DFT results

- BaTi2O5 (space group C2/m), at 12 GPa: SG4 computed band-gap energy 1.85 eV; vs experiment: BaTi2O5 (C2): optical gap 3.4 eV (roughly, at an unstated temperature, from the optical absorption edge, on a single crystal)
- Pb2CdTe3 (lead cadmium telluride) (space group I4/mmm, tetragonal): DFT (r2SCAN) computed band-gap energy 0.00 eV
- krypton (space group Fm-3m, cubic): DD-r2SCANH computed band-gap energy 12.14 eV; vs experiment: Kr (solid, Fm-3m): band gap 11.7 eV
- zinc metasilicate (space group Ibam, orthorhombic): hybrid DFT (HSE06) (remark: doubtful: a label or description may not fit the structure that was computed) computed band-gap energy 5.41 eV
- TiBr2Cl (space group Amm2, orthorhombic): HSE06+D3 computed band-gap energy 1.71 eV
- HfAlNbN3 (space group P-3m1), P-3m1 order with 0% unlike pairs: HSE12s computed band-gap energy 0.00 eV
- ordered Hf0.25Zr0.75O2 (space group I-42m, tetragonal), +0.75% (100) biaxial strain: DD-RSH-CAM computed band-gap energy 6.75 eV
- TiAgPtAl (space group I-4m2), on the lattice of TiCoPtAl: hybrid DFT (HSE06) computed band-gap energy 0.00 eV
- Na6CdS4 (sodium cadmium sulfide) (space group P63mc, hexagonal): hybrid DFT (HSE06) computed band-gap energy 3.03 eV; vs experiment: band gap 2.92 eV (diffuse reflectance)
- intermetallic Ni2Pd4Au3In3 (space group P3m1, trigonal), same cell size and shape as Ni2Pd4Cu3In3: vdW-DF-C09 computed band-gap energy 0.00 eV
- Rb3MnO4 (rubidium manganese oxide) (space group I-42m, tetragonal): DD-RSH-CAM computed band-gap energy 6.23 eV
- LaClAt2 (space group R3m): HSE06+D3 computed band-gap energy 2.86 eV
- intermetallic Ca4Ni4Ga (space group C2/m, monoclinic): PBEsol+DMFT computed band-gap energy 0.00 eV
- CdPb4Se3Te2 (space group Cm, monoclinic), same cell size and shape as CdHg4Se3Te2: DFT (r2SCAN) computed band-gap energy 0.64 eV
- SnW2Se4Te2 (space group P3m1, trigonal): rVV10 computed band-gap energy 0.00 eV
- Ga3N2P (space group R3, rhombohedral): optB88-vdW (remark: doubtful: the gap is so narrow that the bands may be crossed or inverted) computed band-gap energy 0.10 eV